Computed values

C4Te6 (P21/c) was studied in rVV10 (remark: doubtful), where its lattice constant a equals 6.884 Å, its lattice constant b equals 7.237 Å and its β of the conventional cell equals 104.2 °. CaLa2SbN (P4/mmm) was studied in HSE, where its density of states within about 0.2 eV of the Fermi level equals 0.532 states/eV per atom. Within HSE, Ti3MoRh2 (P4/mmm) is found to have a theoretical band gap of 0.00 eV. MoSnS2Se2 (P-6m2) was studied in BEEF-vdW (remark: doubtful: it relaxed to a cell whose proportions differ from the given one's by over 8%; without LO-TO splitting), where its top optical phonon equals 411 cm⁻¹. Within GGA-PBEsol, Pb2ZrHfO6 (R3m) is found to have an elastic Debye temperature of 349.8 K. GaAl3N4 (C2/m) (-1.5% biaxial strain in the (001) plane, other dimensions held) was studied in M08-SO, where its theoretical smallest direct gap equals 8.643 eV. In the lab, Al0.75Ga0.25N (alloy, wurtzite, P63mc) shows a band gap of 5.25 eV (film, 300 K, deep-UV photoluminescence). Within r2SCAN+D3(BJ)-ATM, Y3NbO7 (Cmcm) is found to have a volume of 13.0 Å³ per atom. chalcopyrite CdSiAs2 (I-42d) was studied in TASK, where its theoretical smallest direct gap equals 1.769 eV. Experimentally, it has a band gap of 1.55 eV. Within r²SCAN, Mg2Sc2Ni (I4/mmm) (under biaxial strain of +2% in the (001) plane, other dimensions fixed) is found to have a density of states within about 0.2 eV of the Fermi level of 0.510 states/eV per atom, an energy relative to the unstrained cell of 7.076 meV/atom and a mean in-plane stress, positive in tension of 2.770 GPa. beta-PdCu was studied in PET-OMat-S (machine-learned potential), where its volume equals 13.6 Å³ per atom. In the lab, it shows a volume of 13.34 Å³/atom (diffraction). Within r²SCAN, LaPdAsF (P4/nmm) is found to have a volume of 18.3 Å³ per atom. Within GGA-PBEsol, Ba4PoTe3 (Pm-3m) ((001) in-plane biaxial strain of +1.6%) is found to have a volume of 43.7 Å³ per atom. Within MACE-MPA-0 (machine-learned potential), MgBiO3 (R-3) (remark: without LO-TO splitting) is found to have a top optical phonon of 551 cm⁻¹. Within r²SCAN, Au3Ag2 (C2/m) is found to have a lattice constant a of 9.628 Å, a lattice constant b of 2.912 Å, a lattice constant c of 7.127 Å, a density of 15.38 g/cm³, a mean distance to the nearest neighbour of 2.895 Å and a β of the conventional cell of 119.3 °. NaCdPO4 (I-4) was studied in DFT-LDA, where its theoretical band gap equals 3.18 eV. MgTiAuPd (F-43m) was studied in PET-MAD-S 1.6 (machine-learned potential), where its longitudinal speed of sound in a polycrystal equals 3.955 km/s, its transverse speed of sound in a polycrystal equals 1.887 km/s and its elastic Debye temperature equals 248.5 K.